{"compound": "Fe7PtN2 (iron platinum nitride)", "space_group": "P4/mmm, tetragonal", "method": "r2SCAN", "atomic volume [Å³/atom]": 11.1}
{"compound": "HgHS", "space_group": "P21/c", "method": "r2SCAN+rVV10", "atomic volume [Å³/atom]": 19.6}
{"compound": "Sr4Pd5ZnP6 (strontium palladium zinc phosphide)", "space_group": "C2/m, monoclinic", "method": "r2SCAN", "atomic volume [Å³/atom]": 19.3}
{"compound": "Ca1 Ge4 O12 Y2", "space_group": "Cmme, orthorhombic", "method": "r2SCAN", "atomic volume [Å³/atom]": 13.4}
{"compound": "defect chalcopyrite mercury gallium selenide", "method": "r2SCAN", "atomic volume [Å³/atom]": 26.2}
{"compound": "LaPtI (lanthanum platinum iodide)", "space_group": "P-3m1, trigonal", "method": "r2SCAN", "atomic volume [Å³/atom]": 33.8}
{"compound": "O27 Sb10 Sr8", "space_group": "R-3, rhombohedral", "method": "r2SCAN", "atomic volume [Å³/atom]": 14.6}
{"compound": "Cs2BeO2 (cesium beryllium oxide)", "space_group": "P2_1/c, monoclinic", "method": "r2SCAN", "atomic volume [Å³/atom]": 22.3}
{"compound": "Ti-Nb-In compound Ti4NbIn3", "space_group": "I4/mmm, tetragonal", "method": "r2SCAN+rVV10", "atomic volume [Å³/atom]": 18.2}
{"compound": "Fe-Zn compound FeZn7", "space_group": "Fm-3m, cubic", "method": "r2SCAN", "atomic volume [Å³/atom]": 13.6}
{"compound": "SrIr2O6 (strontium iridium oxide)", "space_group": "P-31m, trigonal", "method": "r2SCAN", "atomic volume [Å³/atom]": 14.1}
{"compound": "KSmS2 (potassium samarium sulfide)", "space_group": "R-3m, rhombohedral", "method": "r2SCAN+rVV10", "atomic volume [Å³/atom]": 26.6, "measured": "volume 26.78 Å³/atom (293 K, diffraction)"}
{"compound": "La1 Mg1 Nb1 O6 Sr1", "space_group": "Pc, monoclinic", "method": "r2SCAN", "atomic volume [Å³/atom]": 12.7}
{"compound": "Ca4InGe4 (calcium indium germanide)", "space_group": "C2/c, monoclinic", "method": "r2SCAN", "atomic volume [Å³/atom]": 24.5}
{"compound": "RbIn2As2 (rubidium indium arsenide)", "space_group": "C2/m, monoclinic", "method": "r2SCAN+rVV10", "atomic volume [Å³/atom]": 30.0}
{"compound": "Li5AlO4", "space_group": "Pmmn", "method": "r2SCAN", "atomic volume [Å³/atom]": 9.2, "measured": "volume 9.35 Å³/atom (diffraction)"}